Calculated properties

Formula & Symmetry & measured & Method & Remark & Result \\
\hline
Ge$_{3}$RuSr & P6$_{3}$/mmc & - & PET-OMat-S (machine-learned potential) & - & stiffness matrix element C44 40.02 GPa; Poisson's ratio from the Hill-averaged bulk and shear moduli 0.266; longitudinal sound velocity v$_{l}$ (polycrystalline) 4.772 km/s; transverse acoustic velocity v$_{T}$ in polycrystalline form 2.696 km/s; Debye characteristic temperature from elastic data 329.6 K \\
RhSbZn & F$\bar{4}$3m & - & GGA-PBEsol & - & stiffness matrix element C44 24.97 GPa; Poisson's ratio from the Hill-averaged bulk and shear moduli 0.419; longitudinal sound velocity v$_{l}$ (polycrystalline) 4.188 km/s; transverse acoustic velocity v$_{T}$ in polycrystalline form 1.565 km/s; Debye characteristic temperature from elastic data 200.2 K \\
Na$_{2}$O$_{12}$Sc$_{2}$SnTi$_{3}$ & R3 & - & MACE-MPA-0 (machine-learned potential) & - & stiffness matrix element C44 51.51 GPa; max. Γ phonon freq. (computed cell) 768.8 1/cm; energy of mixing ΔE$_{mix}$ (reference states: NaScTi$_{2}$O$_{6}$ and NaScSn$_{2}$O$_{6}$, both in space group R3) 15.87 meV atom⁻¹; Poisson's ratio from the Hill-averaged bulk and shear moduli 0.290; longitudinal sound velocity v$_{l}$ (polycrystalline) 6.971 km/s; transverse acoustic velocity v$_{T}$ in polycrystalline form 3.791 km/s \\
MoNi$_{2}$Pt & I$\bar{4}$m2 & - & SevenNet-0 (machine-learned potential) & doubtful: it relaxed to a cell whose proportions differ from the given one's by over 8% & stiffness matrix element C44 70.64 GPa; Poisson's ratio from the Hill-averaged bulk and shear moduli 0.409; longitudinal sound velocity v$_{l}$ (polycrystalline) 4.542 km/s; transverse acoustic velocity v$_{T}$ in polycrystalline form 1.780 km/s; Debye characteristic temperature from elastic data 254.6 K \\
Hg2Zn2SeTe3 & P3m1 & - & Stillinger-Weber (force field) & - & stiffness matrix element C44 15.63 GPa; Poisson's ratio from the Hill-averaged bulk and shear moduli 0.337; longitudinal sound velocity v$_{l}$ (polycrystalline) 3.233 km/s; transverse acoustic velocity v$_{T}$ in polycrystalline form 1.603 km/s; Debye characteristic temperature from elastic data 173.2 K \\
CoCu$_{6}$Ni & P3m1 & - & SevenNet-l3i5 (machine-learned potential) & - & stiffness matrix element C44 43.38 GPa; Poisson's ratio from the Hill-averaged bulk and shear moduli 0.359; longitudinal sound velocity v$_{l}$ (polycrystalline) 5.142 km/s; transverse acoustic velocity v$_{T}$ in polycrystalline form 2.409 km/s; Debye characteristic temperature from elastic data 356.9 K \\
ordered AlP$_{0.2}$Sb$_{0.8}$ & R3m & - & PET-OMAD-S+D3(BJ) (machine-learned potential) & - & stiffness matrix element C44 25.32 GPa; Poisson's ratio from the Hill-averaged bulk and shear moduli 0.292; hardness (Vickers, empirical estimate) 4.318 GPa; longitudinal sound velocity v$_{l}$ (polycrystalline) 4.863 km/s; transverse acoustic velocity v$_{T}$ in polycrystalline form 2.637 km/s; Debye characteristic temperature from elastic data 294.3 K \\
AgInSe$_{2}$ & P3m1 & AgInSe2 (chalcopyrite, I-42d): Debye temperature 138 K (single crystal); AgInSe2 (tetragonal chalcopyrite, I-42d): longitudinal speed of sound 3.296 km/s (ceramic, ultrasonic resonance interference), transverse speed of sound 1.515 km/s (ceramic, ultrasonic resonance interference) & PET-OMat-S (machine-learned potential) & - & stiffness matrix element C44 10.57 GPa; Poisson's ratio from the Hill-averaged bulk and shear moduli 0.371; longitudinal sound velocity v$_{l}$ (polycrystalline) 3.254 km/s; transverse acoustic velocity v$_{T}$ in polycrystalline form 1.474 km/s; Debye characteristic temperature from elastic data 160.6 K \\
Ba2PdSn6 & P-3m1 & - & PET-OMAD-S (machine-learned potential) & - & stiffness matrix element C44 25.19 GPa; Poisson's ratio from the Hill-averaged bulk and shear moduli 0.267; longitudinal sound velocity v$_{l}$ (polycrystalline) 3.150 km/s; transverse acoustic velocity v$_{T}$ in polycrystalline form 1.776 km/s; Debye characteristic temperature from elastic data 193.9 K \\
ordered In$_{0.125}$Ga$_{0.875}$ & I4/mmm & - & PET-OMat-S (machine-learned potential) & doubtful: it relaxed to a cell whose proportions differ from the given one's by over 8% & stiffness matrix element C44 3.54 GPa; max. Γ phonon freq. (computed cell) 171.2 1/cm; ΔE$_{mix}$ vs. I4/mmm In and I4/mmm Ga 24.71 meV atom⁻¹; Poisson's ratio from the Hill-averaged bulk and shear moduli 0.381; longitudinal sound velocity v$_{l}$ (polycrystalline) 3.165 km/s; transverse acoustic velocity v$_{T}$ in polycrystalline form 1.388 km/s \\
Ca$_{2}$ClH$_{3}$ & P$\bar{3}$m1 & - & r²SCAN & - & stiffness matrix element C44 32.03 GPa; Poisson's ratio from the Hill-averaged bulk and shear moduli 0.234; longitudinal sound velocity v$_{l}$ (polycrystalline) 6.176 km/s; transverse acoustic velocity v$_{T}$ in polycrystalline form 3.641 km/s; Debye characteristic temperature from elastic data 498.2 K \\
AuBa$_{2}$P & R$\bar{3}$m & - & MACE-MPA-0 (machine-learned potential) & - & stiffness matrix element C44 11.88 GPa; Poisson's ratio from the Hill-averaged bulk and shear moduli 0.329; longitudinal sound velocity v$_{l}$ (polycrystalline) 2.542 km/s; transverse acoustic velocity v$_{T}$ in polycrystalline form 1.282 km/s; Debye characteristic temperature from elastic data 127.8 K \\
Au$_{4}$Cu$_{5}$Ni & P4/mmm & - & EAM (force field) & - & stiffness matrix element C44 62.54 GPa; Poisson's ratio from the Hill-averaged bulk and shear moduli 0.380; longitudinal sound velocity v$_{l}$ (polycrystalline) 3.454 km/s; transverse acoustic velocity v$_{T}$ in polycrystalline form 1.518 km/s; Debye characteristic temperature from elastic data 212.1 K \\
BaCu$_{2}$Ni & R3m & - & SevenNet-0 (machine-learned potential) & - & stiffness matrix element C44 9.82 GPa; Poisson's ratio from the Hill-averaged bulk and shear moduli 0.303 \\
B$_{2}$Fe$_{2}$La$_{3}$N$_{3}$ & I4/mmm & - & PET-OMat-S (machine-learned potential) & - & stiffness matrix element C44 61.35 GPa; Poisson's ratio from the Hill-averaged bulk and shear moduli 0.289 \\
α-quartz O$_{2}$Si & P3$_{2}$21 & C44 57.94 GPa (alpha quartz, single crystal), longitudinal speed of sound 5900 m/s (quartz), transverse speed of sound 4.09 km/s (295 K, Voigt-Reuss-Hill average of measured elastic constants), Debye temperature 560 K (quartz, single crystal, low-temperature limit) & GGA-PBEsol & - & stiffness matrix element C44 52.42 GPa; longitudinal sound velocity v$_{l}$ (polycrystalline) 5.646 km/s; transverse acoustic velocity v$_{T}$ in polycrystalline form 3.914 km/s; Debye characteristic temperature from elastic data 540.3 K \\